First-principles data

When Ca5(PO4)3F [P63/m] is calculated with hybrid DFT (HSE06), the calculated minimum direct energy gap is 7.53 eV.
We ran hybrid DFT (HSE06) on Ge2SeS [P21/m, no. 11] and found that its calculated minimum direct energy gap is 1.60 eV and its calculated band gap with SOC is 1.41 eV. Experiment gives Ge2SeS (alloy, Pnma) a smallest direct gap of 1.38 eV (polarised absorption and photoreflectance) and a band gap of 1.38 eV (polarised absorption and photoreflectance).
We ran hybrid DFT (HSE06) on GaN [P42/mnm, no. 136] and found that its calculated minimum direct energy gap is 3.19 eV, its calculated band gap with SOC is 3.19 eV, its volumetric mass density is 5.84 g cm⁻³ and its ΔE vs. competing phases is 51 meV atom⁻¹. As measured, GaN (P63mc) has a band gap of 3.3 eV (0 K, direct). As measured, GaN (hexagonal, P63mc) has a band gap of 3.44 eV (298 K). As measured, GaN (wurtzite, P63mc) has a density of 6.15 g/cm³.
When WV2Bi2Cs2O12 [C2/c, no. 15] is calculated with DFT-PBEsol, the calculated minimum direct energy gap is 3.10 eV.
When BN [F-43m] (no spin) is calculated with hybrid DFT (HSE06), the calculated minimum direct energy gap is 10.65 eV and the volumetric mass density is 3.54 g cm⁻³. As measured, BN (cubic, F-43m) has a density of 3.49 g/cm³ (polycrystal, compact pressed at 2440 C, no residual graphitic BN, water immersion). As measured, BN (hexagonal layered, P63/mmc) has a smallest direct gap of 6.36 eV (film, 300 K, photocurrent excitation spectroscopy).
We ran hybrid DFT (HSE06) on CuNOF4 [P21/m] and found that its calculated minimum direct energy gap is 3.59 eV.
We ran hybrid DFT (HSE06) on NO3CBF4 [Cm, no. 8] and found that its calculated minimum direct energy gap is 4.50 eV.
We ran hybrid DFT (HSE06) on In2SiTe [I-42d, no. 122] and found that its calculated minimum direct energy gap is 1.03 eV.
When Ga4NaK3O8 [P21/c, no. 14] is calculated with hybrid DFT (HSE06), the calculated minimum direct energy gap is 4.86 eV.
We ran r2SCAN+U on VMgO2 [R-3m, no. 166] and found that its calculated minimum direct energy gap is 2.68 eV.
We ran hybrid DFT (HSE06) on ZnGa2GeP4 [I-42m] and found that its calculated minimum direct energy gap is 2.14 eV.
We ran hybrid DFT (HSE06) on InZn2AuSb8 [P21, no. 4] and found that its calculated minimum direct energy gap is 0.54 eV.
When Ga2AuIr8Ta9Ge7 [Imm2, no. 44] is calculated with hybrid DFT (HSE06), the calculated minimum direct energy gap is 1.61 eV.
When HgCu2O4 [I41/a, no. 88] is calculated with r2SCAN+U, the calculated minimum direct energy gap is 0.50 eV.
We ran hybrid DFT (HSE06) on KNa2CoV2O8 [P-3m1] and found that its calculated minimum direct energy gap is 4.05 eV.
When Rb2HfO3 [Cmce] is calculated with r2SCAN0, the calculated minimum direct energy gap is 5.83 eV, the volumetric mass density is 5.05 g cm⁻³ and the ΔE vs. competing phases is 102 meV atom⁻¹.
We ran hybrid DFT (HSE06) on Y2Lu2Ba3O9 [R3, no. 146] and found that its calculated minimum direct energy gap is 4.93 eV.
When NbInCl3 [R-3, no. 148] is calculated with hybrid DFT (HSE06), the calculated minimum direct energy gap is 0.50 eV.
We ran hybrid DFT (HSE06) on Be6GeO8 [I-42m, no. 121] and found that its calculated minimum direct energy gap is 6.88 eV.
When WSc2O6 [P42/mnm, no. 136] is calculated with hybrid DFT (HSE06), the calculated minimum direct energy gap is 3.95 eV.
When KN3H [P1, no. 1] is calculated with hybrid DFT (HSE06), the calculated minimum direct energy gap is 4.48 eV.
When CoSbTe [P213] is calculated with hybrid DFT (HSE06), the calculated minimum direct energy gap is 0.91 eV.
When Cs6ZnTl6Ge6 [R-3] is calculated with hybrid DFT (HSE06), the calculated minimum direct energy gap is 1.18 eV and the calculated band gap with SOC is 1.08 eV.
We ran hybrid DFT (HSE06) on PbAl2Te4 [Cccm] and found that its calculated minimum direct energy gap is 2.10 eV.